Simulation summary

Compound; Space group; System; Method; Remark; Result; measured
Sr₂TiNbO₆; I4/m, No. 87; K-for-Sr substitution, 1 in every 6 substituted; PET-OMat-S (machine-learned potential); -; energy of substitution 1.53 eV; -
WReO₆; P4/mmm, No. 123; neutral missing O atom (next to 2 Re), 32-atom supercell; PBE; -; "avg. 1NN radial relaxation around the defect (+ outward, − inward) 0.081 Å; maximum host-atom displacement 0.141 Å"; -
cubic CaF₂ (111); -; 15.6 Å thick layer; r2SCAN; -; ionisation energy 8.52 eV; CaF2 (Fm-3m): ionisation energy = 11.96 eV (printed as work function, Fermi energy plus half the gap)
ErVO4; I41/amd; -; PBE; -; average volume per atom 13.5 Å³/atom; volume = 13.17 Å³/atom (diffraction)
SiC; P63/mmc; (10-10) surface, 5.0 Å film; PBEsol; doubtful: it includes the strain energy of another functional's geometry; surface energy σ 2.89 J/m^2; SiC (hexagonal, P63mc): mean surface energy = 3 J/m²
TiVO4; Cm; -; r2SCAN; -; "cell parameter a 12.08 Å; cell parameter along the b axis 3.743 Å; c-axis length 6.463 Å; calculated density 3.858 g/cc; mean nearest-neighbour distance 1.820 Å; β (conventional cell) 106.4 °"; -
SnSe₂; Fd-3m, No. 227; -; PW91; doubtful: it includes the strain energy of another functional's geometry; E_form -0.33 eV per atom; SnSe2 (P-3m1): formation enthalpy = -124.7 kJ/mol (298 K)
In3As2Sb; Cm; -; MACE-MPA-0 (machine-learned potential); -; bulk modulus 46 GPa; -
Sc₂PtZn; -; film with its surfaces parallel to the (110) planes, thickness ~9 Å, Lu replacing the outermost Sc atoms; PBEsol; -; electron work function 3.53 eV; -
Ga2PAs; R3m; S substituting for As (site 2 of 2), 1 in 8; LDA; -; "cell parameter a 3.897 Å; average bond length at the dopant site (4 nearest neighbors) 2.429 Å; lattice volume change on a per-atom basis 0.426 %"; -
GeSi₂N₄ (010); P2₁/m, No. 11; 7.4 Å thick layer; PBE; doubtful: it includes the strain energy of another functional's geometry; surface energy σ 2.40 J/m^2; -
WMoSe4; -; sheet; HSE06; doubtful: the step to a band edge, which was taken from another method's bands, may not hold here; theoretical E_gap 0.33 eV; -
Cu₂O (111); Pn-3m, No. 224; 9.7 Å thick layer; r2SCAN; -; electron affinity χ 4.15 eV; Cu2O (cuprite, Pn-3m): electron affinity = 3.1 eV (300 K, approximate)
LiH2OBr; Cmcm; Se substituting for Br, 1 in 8; PBEsol; -; "total spin magnetic moment of the cell 1 μB; maximum local spin moment 0.345 μB"; -
berndtite (SnS₂); P-3m1, No. 164; two-dimensional structure, N = 2 layers; PBE0@PBE; -; theoretical E_gap 3.00 eV; SnS2 (P-3m1): band gap = 2.27 eV (monolayer)
TeSeO₆; C2, No. 5; two-dimensional structure, number of layers: 1; MACE-MPA-0+D3(BJ) (machine-learned potential); -; cleavage energy Ecl 0.14 J/m^2; -
InGaN₂; Cm, No. 8; C-for-N substitution (site 6 of 6), 1 in every 18 substituted; PW91; doubtful: it includes the strain energy of another functional's geometry; energy of substitution 3.04 eV; -
Ag₄BrCl₃; P-43m, No. 215; -; GFN1-xTB (tight binding); -; bulk modulus 40 GPa; -
Al₂AsSb; R3m, No. 160; -; LDA; -; "theoretical width of the largest electronic gap close to EF 0.468 eV; theoretical E_LUMO − E_HOMO 0.468 eV"; -
ScInN₂; -; film with its surfaces parallel to the (110) planes, parent-cubic {100} orientation, thickness of about 9 Å, with replacement of the outermost scandium by aluminum; PBEsol; -; "mean nearest-neighbour distance 2.153 Å; out-of-plane distance between the outermost atoms 6.913 Å; dNN between a substituted site and the rest of the film 1.935 Å"; -
Zr₂SSe₃; Cm, No. 8; -; revTPSS; -; harmonic mean of the directional hole effective masses 0.363 m0; -
TiSTe; P3m1, No. 156; two-dimensional structure, number of layers: 1; LDA; doubtful: it includes the strain energy of another functional's geometry; E_form -1.06 eV per atom; -
Hf4TiSe10; C2/m; sheet, 2 layers; LDA; -; electron affinity χ 5.57 eV; -
SrGaAl2As; P3m1; Cd substituting for Ga, 1 in 6; PBEsol; doubtful: two programs disagree under PBEsol; energy of substitution 1.11 eV; -
WMoS₂Te₂; P3m1, No. 156; Cr-for-W substitution, 1 in every 4 substituted; rev-vdW-DF2; doubtful; "cell parameter a 3.340 Å; c-axis length 13.05 Å; average bond length at the dopant site (6 nearest neighbors) 2.510 Å; lattice volume change on a per-atom basis -0.882 %"; -
InGaAl₂O₆; Cm, No. 8; -; MACE-MPA-0 (machine-learned potential); doubtful: it relaxed to a cell whose proportions differ from the given one's by over 8%; bulk modulus 148 GPa; -
quaternary Heusler MnCoNiSn; -; neutral antisite Sn on the Co sublattice, 32-atom supercell, referenced to the pure elements; r2SCAN; doubtful: it includes the strain energy of another functional's geometry; formation enthalpy 3.36 eV; -
Mo3GeSi5; Fmm2; neutral Si vacancy (next to 3 Ge, 5 Mo and 2 Si), 27-atom cell; PBEsol; -; DOS near EF (about ±0.4 eV) 0.405 states/eV per atom; -
galena (PbS); Fm-3m, No. 225; -; MACE-MPA-0 (machine-learned potential); -; average volume per atom 27.3 Å³/atom; volume = 25.98 Å³/atom (200 K, diffraction)
Si clathrate VIII; -; substitutional Ga dopant (site 2 of 4), 1 in every 46 substituted; PET-OMat-S (machine-learned potential); -; energy of substitution 0.47 eV; -
TaNbAsP; Imm2; (010) surface, 6.9 Å film; rev-vdW-DF2; -; DOS near EF (about ±0.2 eV) 0.519 states/eV per atom; -
Ga₂CO (11-20); P3m1, No. 156; 8.3 Å thick layer; PBE+D3; doubtful; electron work function 5.02 eV; -